Calculated properties

formula & symmetry & case & functional & result & measured \\
\hline
BeZnO$_{2}$ & P3m1, No. 156 & Zn-site Al, substituted fraction x = 1/9 & DFT (PBE) & length of lattice vector a 2.970 Å; cell parameter along the c axis 5.020 Å; ⟨d$_{NN}$⟩ (dopant site, 4-fold coordination) 1.786 Å; ΔV/V (per-atom volumes) 0.075 % & - \\
Ga$_{2}$NP & P3m1, No. 156 & Ga-site Si (next to 1 N), 12.5% Si substitution & DFT (PBE) & length of lattice vector a 3.563 Å; cell parameter along the c axis 5.861 Å; mean distance between the dopant and the closest atom 1.786 Å; ΔV/V (per-atom volumes) -0.181 % & - \\
Te & C2 & - & DFT (PBE) & length of lattice vector a 7.763 Å; cell parameter along the b axis 4.482 Å; cell parameter along the c axis 5.954 Å; calculated density 6.136 g/cm3; mean nearest-neighbour (NN) spacing 2.887 Å; avg. distance from Te to its 2 NNs 2.888 Å & Te (hexagonal-rhombohedral, P3121): density 6.24 g/cm³ (293 K) \\
GaAlN2 & P3m1 & Sn substituting for Al (site 2 of 2), 1 in 8 & DFT (PBEsol) & length of lattice vector a 3.178 Å; cell parameter along the c axis 10.33 Å; ⟨d$_{NN}$⟩ (dopant site, 4-fold coordination) 2.107 Å; ΔV/V (per-atom volumes) 3.484 % & - \\
YAgSe2 & P3m1 & - & DFT-LDA & length of lattice vector a 4.138 Å; cell parameter along the c axis 6.602 Å; calculated density 6.016 g/cm3; mean nearest-neighbour (NN) spacing 2.614 Å; shortest interatomic distance d$_{min}$ 2.535 Å & YAgSe2 (orthorhombic, AgErSe2 type, P212121): density 5.79 g/cm³ (X-ray density) \\
Li$_{2}$Fe$_{2}$PAs & P4mm, No. 99 & Fe-site Co, substituted fraction x = 1/8 & DFT (PBEsol) & length of lattice vector a 3.698 Å; cell parameter along the c axis 5.924 Å; ⟨d$_{NN}$⟩ (dopant site, 4-fold coordination) 2.253 Å; ΔV/V (per-atom volumes) -0.101 % & - \\
BaCaCd$_{4}$Sb$_{4}$ & P2/m, No. 10 & - & DFT (PBE) & length of lattice vector a 7.916 Å; cell parameter along the b axis 4.807 Å; cell parameter along the c axis 8.271 Å; β angle of the conventional unit cell 90.24 degrees & - \\
B2 AuMg & Pm-3m & - & DFT (PBE) & length of lattice vector a 3.302 Å & a = 3.27 Å (cP2) \\
TaWS$_{2}$Se$_{2}$ & P3m1, No. 156 & - & rev-vdW-DF2 & length of lattice vector a 3.310 Å; cell parameter along the c axis 12.61 Å & - \\
Al$_{4}$PAsSb$_{2}$ & Pm, No. 6 & - & DFT (PBEsol) & length of lattice vector a 6.804 Å; cell parameter along the b axis 4.135 Å; cell parameter along the c axis 7.172 Å; calculated density 3.764 g/cm3; mean nearest-neighbour (NN) spacing 2.474 Å; avg. distance from Al to its 4 NNs 2.544 Å & - \\
In$_{2}$GaP$_{2}$Sb & P3m1, No. 156 & - & DFT (PBE) & length of lattice vector a 4.259 Å; cell parameter along the c axis 10.56 Å; calculated density 4.834 g/cm3; mean nearest-neighbour (NN) spacing 2.579 Å; shortest interatomic distance d$_{min}$ 2.547 Å & - \\
palladium(II) bromide (PdBr$_{2}$) & C2/c, No. 15 & - & PBE+D3(BJ) & length of lattice vector a 12.68 Å; cell parameter along the b axis 3.941 Å; cell parameter along the c axis 6.563 Å; β angle of the conventional unit cell 101.5 degrees & b = 3.96 Å (X-ray diffraction, on the paper's own axes) \\